First-principles data

When the (201) facet of orthorhombic Fe2NiB in Pnma is calculated with r2SCAN (remark: perhaps lowered by a distortion), the surface energy is 2.5 J/m2.

We ran r2SCAN on hexagonal ThRhGa in P-62m and found that its volume is 20 Å³/atom.

We ran r2SCAN+rVV10 on orthorhombic CsP5 in Pmc2_1 and found that its net magnetic moment is 0.0 μB/atom.

When monoclinic AgTe2 in C2/m is calculated with r2SCAN+rVV10, the bulk modulus is 47 GPa.

When RuNbO4 in I41md is calculated with r2SCAN, the volume is 11 Å³/atom.

When cubic In31SbN32 in Pm-3m is calculated with r2SCANh, the calculated band gap is 0.0 eV.

When Hf4GaAlC2 in P-6m2 is calculated with LDA, the volume is 16 Å³/atom.

When Sr4Ta2O9 in P-3c1 is calculated with r2SCAN, the depth of the self-trapped hole's level is 2.30 eV and the hole self-trapping energy is 0.907 eV.

We ran r2SCAN on orthorhombic Hf3SiC in Cmcm and found that its net magnetic moment is 0.0 μB/atom.

When rhombohedral Ba3Lu4O9 in R3 is calculated with an optimally tuned hybrid (PBE-based), the tuned share of exact exchange at short range is 25.7 % and the spread of the Wannier function that it's tuned on is 1.66 Å².

When monoclinic Sc2ZnAl3Ge4 in Pm is calculated with r2SCAN, the calculated band gap is 0.0 eV.

When the point defect Si_i in trigonal Zr6O in P-31m is calculated with r2SCAN, the binding energy of one added Si atom is -0.43 eV, the volume that one added Si atom takes up is 22.7 Å³ and the change of the cell's net moment with one Si atom added is 0.00 μB.

When hexagonal Sc4TlAl in P-6m2 is calculated with r2SCAN, the calculated band gap is 0.0 eV.

We ran HSE06 on tetragonal ordered Cd0.5Zn0.5GeAs2 in I-4 and found that its calculated band gap is 0.8 eV.

When the (211) facet of tetragonal Ga2GeSe in I-42d is calculated with r2SCAN, the surface energy is 0.7 J/m2.

We ran r2SCAN+rVV10 on tetragonal Sr2Ca2Mg in I4/mmm and found that its formation energy is 0.0 eV/atom.

When rhombohedral Pt9Ag17Sb in R3m is calculated with r2SCAN, the density is 13.75 g/cm³, the energy above competing phases is 39 meV/atom, the cohesive energy is 3.84 eV/atom and the states at Fermi level is 0.40 per eV per atom.

We ran r2SCAN on the (001) surface of FeCo4Ga in C2/m and found that its work function is 4.4 eV.

We ran r2SCANh on orthorhombic LaPdO3 in Pnma and found that its volume is 13 Å³/atom. As measured, it has a volume of 12.86 Å³/atom (diffraction).

We ran r2SCAN+rVV10 on trigonal indium(I) selenide in P-3m1 and found that its volume is 27 Å³/atom.

When tetragonal Ta5Mo4Co in P4/mmm is calculated with PBEsol, the bulk modulus is 245 GPa.

We ran r2SCAN on tetragonal Ru3Ir5 in I-4m2 and found that its volume is 14 Å³/atom.

When the (10-10) facet of hexagonal BaSnGe3O9 in P-6c2 is calculated with r2SCAN (remark: may be polar), the surface energy is 1.4 J/m2.

We ran r2SCAN+rVV10 on tetragonal Na2CuAl7 in P4mm and found that its bulk modulus is 60 GPa.